First-principles data

- tetragonal Eu1 O4 V1 in I4_1/amd: PBE0 lattice constant a 7.243 Å, lattice constant c 6.340 Å [measured: a = 7.21, c = 6.36 Å (powder XRD)]
- cubic I4 Si1 in Pa-3: vdW-DF3-opt2 lattice constant a 11.722 Å [measured: a = 12.01 Å (cubic)]
- Os in P63/mmc: HSE lattice constant a 2.728 Å, lattice constant c 4.284 Å [measured: a = 2.73 Å (hexagonal)]
- monoclinic Cr1 O4 Sr1 in P2_1/c: AM05 lattice constant a 6.725 Å, lattice constant b 7.420 Å, lattice constant c 8.587 Å, cell angle β 126.05 degrees [measured: a = 7.065, b = 7.376, c = 6.741 Å (monazite-type, P21/n setting, powder XRD, on the paper's own axes)]